Calculated properties

Q: What does r2SCAN give for TiMo3Fe8 [P3m1]?
A: The magnetic moment per atom is 1.70 μ_B/atom.

Task: estimate the r²SCAN+rVV10 result for FrAmS2 [R-3m].
Answer: computed band gap 0.00 eV

Q: What does r2SCAN give for Hf3Co7Ni2 [R-3m]?
A: The Hf 5d PDOS per atom integrated over occupied states is 3.2, the centre of gravity of the occupied Hf 5d states with respect to the Fermi energy is -2.82 eV, the Co 3d PDOS per atom integrated over occupied states is 7.8, the centre of gravity of the occupied Co 3d states with respect to the Fermi energy is -2.61 eV, the Ni 3d PDOS per atom integrated over occupied states is 8.8 and the centre of gravity of the occupied Ni 3d states with respect to the Fermi energy is -2.15 eV.

Task: estimate the r²SCAN+U result for Ba1 Br6 Ce1 Tl1 [P-31c, trigonal].
Answer: distance between the nearest cerium and bromine atoms 2.93 angstrom, distance between the nearest barium and bromine atoms 3.23 angstrom and distance between the nearest thallium and bromine atoms 3.36 angstrom

Task: estimate the r²SCAN shifted to the HSE06 gap with spin–orbit coupling result for Li1 Na1 Po1 [P4/nmm, tetragonal].
Answer: ordinary-ray index of refraction at a wavelength of 589 nm 2.73 and refractive index n_c at 589 nm 2.78

Task: estimate the HSE06 result for Br6 Fr2 Rb1 Sb1 [Fm-3m, cubic].
Answer: computed minimum direct band gap 3.57 eV, computed E_gap with SO coupling 3.43 eV and computed minimum direct band gap with spin-orbit coupling 3.43 eV

Task: estimate the r2SCAN result for CaAu4Zn2Al [R-3m].
Answer: real part ε_1 of the complex permittivity for 633 nm light -12 and imaginary relative permittivity (2nk) at 633 nm 16

Q: What does HSE06 give for Ba1 O8 Sb1 V2 [P-3, trigonal]?
A: The computed band gap is 0.13 eV.

Q: What does r²SCAN+rVV10 give for As3 La8 Sb3 [C2, monoclinic]?
A: The bulk modulus is 60 GPa.

Q: What does r²SCAN+rVV10 give for Ca1 Ce2 Se4 [I-42d, tetragonal]?
A: The distance between the nearest calcium and selenium atoms is 2.97 angstrom and the distance between the nearest cerium and selenium atoms is 2.99 angstrom.

Q: What does GW (G0W0 from r²SCAN) give for Al3 Ga1 N4 [Pmn2_1, orthorhombic]?
A: The computed band gap is 5.59 eV.
As measured, Al0.75Ga0.25N (alloy, wurtzite, P63mc) has a band gap of 5.25 eV (film, 300 K, deep-UV photoluminescence).

Q: What does r2SCAN give for Ag1 Mg5 S6 [C2/m, monoclinic]?
A: The mean Bader charge on silver atoms is 0.59 e, the mean Bader charge on magnesium atoms is 1.71 e and the mean Bader charge on sulfur atoms is -1.52 e.

Task: estimate the r2SCAN result for Ir3Zn2Ga [Cmmm].
Answer: V_zz at the Ga nucleus -0.42 ×10²¹ V/m², (V_xx − V_yy)/V_zz at the Ga site 0.17, Ga quadrupolar coupling magnitude 1.75 MHz and highest pure quadrupole resonance frequency of gallium 0.877 MHz

Task: estimate the r2SCAN result for Ga2 Si2 Sr3 [Immm, orthorhombic].
Answer: unscreened intraband plasma energy 2.48 eV, lowest unscreened intraband plasma energy over electric-field directions 1.01 eV, lowest plasmon frequency 0.75 eV, interband absorption onset energy 0.44 eV, transparency bandwidth above the plasmon resonance 0.00 eV and solar absorptance at zero transmittance 59 %

Task: estimate the r2SCAN result for Ta4InC2S [P-6m2].
Answer: Bader volume averaged over Ta sites 13.3 Å3, Bader volume averaged over In sites 22.9 Å3, Bader volume averaged over C sites 11.3 Å3 and Bader volume averaged over S sites 17.9 Å3

Task: estimate the r2SCAN result for Ir1 Mg1 O4 [Pnc2, orthorhombic].
Answer: unscreened plasma frequency 0.63 eV, Fermi velocity v_F (rms) 1.39 ×10⁵ m/s, λ × ρ_0 192 ×10⁻¹⁶ Ω m², smallest intraband plasma frequency 0.43 eV, maximum plasma frequency 0.71 eV and ρλ along the most favorable axis 153 ×10⁻¹⁶ Ω m²

Task: estimate the r2SCAN result for Al2 Cu3 Hf2 Pd1 [P-4m2, tetragonal].
Answer: imaginary dielectric function ε_2 (interband only) at 3 eV 9.8 and imaginary dielectric function ε_2 (interband only) at 5 eV 11

Task: estimate the r2SCAN result for Ba3Ag3Au [C2/m].
Answer: electronic DOS at the Fermi energy 0.65 per eV per atom

Q: What does r2SCAN give for SrZnSi [P63/mmc]?
A: The electronic DOS at the Fermi energy is 0.17 per eV per atom.

Q: What does r2SCAN give for Am1 Cl4 Li1 [I4_1/a, tetragonal]?
A: The effective density of states for holes at T = 300 K is 4.3e+20 cm^-3, the valence-band separation E_v1 − E_v2 within the VBM spin channel is 0.00 eV and the energy distance to the opposite-spin VBM is 1.01 eV.

Q: What does r2SCAN give for Ba2ZnAl2 [Immm]?
A: The Bader volume averaged over Ba sites is 33.1 Å3, the Bader volume averaged over Zn sites is 33.8 Å3 and the Bader volume averaged over Al sites is 30.9 Å3.

Q: What does r2SCAN give for NbNiIr2 [P4/mmm]?
A: The CIELAB lightness L* is 84, the a* value is -1, the CIELAB b* is 0.00 and the C* is 1.

Q: What does r2SCAN give for Ca1 Cu1 O3 Sr1 [Imm2, orthorhombic]?
A: The E above hull is 20 meV/atom, the cohesive energy (E_coh) is 5.06 eV atom⁻¹ and the mass density is 4.92 g cm⁻³.

Q: What does r²SCAN+rVV10 give for C2H6O2S [Cmcm, orthorhombic]?
A: The band gap pressure coefficient is 99.9 meV/GPa, the computed change in band gap per unit volumetric strain is -1.39 eV, the computed a_V (lowest direct gap) is -1.39 eV and the bulk modulus is 13.9 GPa.

Q: What does r2SCAN give for Zr2Ti3Ir [R-3m]?
A: The imaginary dielectric function ε_2 (interband only) at 0.5 eV is 81, the imaginary dielectric function ε_2 (interband only) at 0.75 eV is 60, the imaginary dielectric function ε_2 (interband only) at 1 eV is 35, the imaginary dielectric function ε_2 (interband only) at 1.25 eV is 30, the imaginary dielectric function ε_2 (interband only) at 1.5 eV is 28 and the imaginary dielectric function ε_2 (interband only) at 2 eV is 28.

Task: estimate the HSE06 result for Br6 Na1 Np1 Rb1 [P-31c, trigonal].
Answer: computed minimum direct band gap 3.14 eV

Q: What does r2SCAN give for Hf1 Si1 Zr1 [P-62m, hexagonal]?
A: The orbital-resolved DOS at E_F for Hf 5d (eV⁻¹ per Hf atom) is 0.49, the orbital-resolved DOS at E_F for Zr 4d (eV⁻¹ per Zr atom) is 0.58 and the orbital-resolved DOS at E_F for Si 3p (eV⁻¹ per Si atom) is 0.090.

Q: What does r²SCAN+rVV10 shifted to the HSE06 gap give for Ba1 In4 Se7 [Pmn2_1, orthorhombic]?
A: The computed onset–gap separation (E_onset − E_gap) is 0.17 eV, the optical absorption edge at 10 μm⁻¹ (direct transitions only) is 2.87 eV, the direct absorption coefficient at 589 nm is 0.32 per μm and the photovoltaic efficiency limit of a 0.5 μm film from direct optical transitions is 17.3 %.

Q: What does r2SCAN give for Bi1 Li2 Pu1 S4 [P2/m, monoclinic]?
A: The magnitude of m_s(Pu) with SOC is 4.52 μ_B.

Q: What does r2SCAN give for Al3 Au2 Ca2 Mg1 [Cm, monoclinic]?
A: The Fermi-level density of states g(E_F) in the presence of SOC is 0.39 per eV per atom.

Q: What does r2SCAN give for Cu2 In1 Mg8 [C2/m, monoclinic]?
A: The mean atomic volume is 20.8 Å³ per atom.

Q: What does HSE06 give for Sr2Au2SbP [P-6m2]?
A: The computed E_gap with SO coupling is 0.00 eV.